Simulation summary

compound	space group	case	observed	theory	result
HfTiCN	P4mm, tetragonal	-	-	r2SCAN meta-GGA	a-axis lattice constant 3.149 Å; cell parameter along the c axis 8.886 Å
GaAl4As3Sb2	R3m	-	-	DFT (PBE)	a-axis lattice constant 4.192 Å; cell parameter along the c axis 51.44 Å; D_calc 4.110 g/cc; ⟨dNN⟩ 2.526 Å; shortest interatomic distance 2.487 Å
copper	-	-	a = 3.615 Å (ccp), density = 8.92 g/cm³ (cubic, 293 K)	r2SCAN meta-GGA	a-axis lattice constant 3.577 Å; D_calc 9.220 g/cc; ⟨dNN⟩ 2.530 Å; average bond length from Cu to its 12 closest atoms 2.530 Å
Ruddlesden–Popper cesium tetrachlorocadmate	I4/mmm, tetragonal	-	a = 5.26, c = 16.88 Å (diffraction)	DFT (PBE)	a-axis lattice constant 5.384 Å; cell parameter along the c axis 17.11 Å; D_calc 3.482 g/cc; ⟨dNN⟩ 2.899 Å; average nearest-neighbor distance for chlorine atoms 2.655 Å
silver oxide	Cmme, orthorhombic	lead dopant on a silver site (site 1 of 2), +1.6% biaxial strain in the (110) plane, 1/16 doping	-	DFT (PBEsol)	a-axis lattice constant 6.700 Å; unit cell dimension b 6.758 Å; cell parameter along the c axis 4.807 Å; mean dopant–neighbour distance over the 2 closest atoms 2.351 Å; change in average atomic volume 2.985 %
InScYN3	Cmmm, orthorhombic	-	-	DFT (PBE)	a-axis lattice constant 4.747 Å; unit cell dimension b 14.01 Å; cell parameter along the c axis 4.771 Å
In2Ga2SSe3	P3m1	-	-	PBE+D3(BJ)	a-axis lattice constant 3.860 Å; cell parameter along the c axis 16.15 Å
cerium monotelluride	Fm-3m, cubic	-	a = 6.346 Å (NaCl type)	DFT (PBEsol)	a-axis lattice constant 6.233 Å; D_calc 7.345 g/cc; ⟨dNN⟩ 3.116 Å; shortest interatomic distance 3.116 Å
silver	-	-	a = 4.09 Å (fcc)	DFT (PBEsol)	a-axis lattice constant 4.050 Å
C54 titanium digermanide	Fddd, orthorhombic	-	a = 8.618, b = 5.037, c = 8.796 Å (powder XRD, on the paper's own axes)	DFT-LDA	a-axis lattice constant 4.949 Å; unit cell dimension b 8.452 Å; cell parameter along the c axis 8.651 Å
Te5Se4	P1, triclinic	antimony dopant on a selenium site (site 2 of 4), 1/16 substitution	-	DFT (PBEsol)	a-axis lattice constant 6.931 Å; unit cell dimension b 6.950 Å; cell parameter along the c axis 7.090 Å; mean dopant–neighbour distance over the 2 closest atoms 2.913 Å; change in average atomic volume 0.338 %
PtCu2Al6	P-3m1	Si substituting for Al (next to 1 Cu and 3 Pt), 16.7% Si	-	DFT (PBEsol)	a-axis lattice constant 4.067 Å; cell parameter along the c axis 9.956 Å; mean dopant–neighbour distance over the 4 closest atoms 2.471 Å; change in average atomic volume -2.102 %
NaLuSSe	I41md, tetragonal	-	-	r2SCAN meta-GGA	a-axis lattice constant 5.581 Å; cell parameter along the c axis 11.58 Å
Sn2S3Se	P3m1	-	-	PBE+D3(BJ)	a-axis lattice constant 3.709 Å; cell parameter along the c axis 23.51 Å
Al2Sc4GaN7	I4mm, tetragonal	carbon dopant on a nitrogen site (site 7 of 7), doped with 7.14% carbon	-	DFT (PBE)	a-axis lattice constant 3.138 Å; cell parameter along the c axis 30.27 Å; mean dopant–neighbour distance over the 6 closest atoms 2.218 Å; change in average atomic volume 0.904 %
YInO3	R32	-	-	DFT (PBEsol)	a-axis lattice constant 5.610 Å; cell parameter along the c axis 14.98 Å; D_calc 6.143 g/cc; ⟨dNN⟩ 2.177 Å; average bond length from In to its 6 closest atoms 2.215 Å
Nb2TaN3	R32, rhombohedral	carbon dopant on a nitrogen site, -1% biaxial strain in the (0001) plane, 1/12 doping	-	DFT (PBEsol)	a-axis lattice constant 5.026 Å; cell parameter along the c axis 8.618 Å; mean dopant–neighbour distance over the 6 closest atoms 2.205 Å; change in average atomic volume -0.024 %
TiHf2N3	Immm, orthorhombic	-	-	DFT (PBEsol)	a-axis lattice constant 3.127 Å; unit cell dimension b 4.411 Å; cell parameter along the c axis 9.349 Å; D_calc 11.51 g/cc; ⟨dNN⟩ 2.193 Å; shortest interatomic distance 2.193 Å
gallium phosphide	P3m1, trigonal	germanium dopant on a gallium site, 1/18 substitution	-	DFT (PBEsol)	a-axis lattice constant 3.849 Å; cell parameter along the c axis 6.270 Å; mean dopant–neighbour distance over the 4 closest atoms 2.377 Å; change in average atomic volume 0.173 %
Sn3Zr2S5Se5	P3m1, trigonal	-	-	PBE+D3(BJ)	a-axis lattice constant 3.725 Å; cell parameter along the c axis 29.48 Å; D_calc 5.125 g/cc; ⟨dNN⟩ 2.627 Å; average bond length from Zr to its 6 closest atoms 2.601 Å
ordered In0.5Ga0.5N	P3m1, trigonal	-	-	DFT (PBE)	a-axis lattice constant 3.398 Å; cell parameter along the c axis 5.561 Å
FeMnTe2	P-3m1, trigonal	-	-	DFT (PBEsol)	a-axis lattice constant 4.095 Å; cell parameter along the c axis 5.214 Å; D_calc 8.027 g/cc; ⟨dNN⟩ 2.625 Å; shortest interatomic distance 2.607 Å
ordered Zn0.5Cd0.5Te	P-4m2, tetragonal	bismuth dopant on a cadmium site, doped with 25% bismuth	-	r2SCAN meta-GGA	a-axis lattice constant 4.464 Å; cell parameter along the c axis 6.656 Å; mean dopant–neighbour distance over the 4 closest atoms 3.037 Å; change in average atomic volume 4.315 %
BiSbTe3	R3m, rhombohedral	germanium dopant on an antimony site, 1/7 substitution	-	PBE+D3(BJ)	a-axis lattice constant 4.301 Å; cell parameter along the c axis 30.18 Å; mean dopant–neighbour distance over the 6 closest atoms 3.062 Å; change in average atomic volume -0.748 %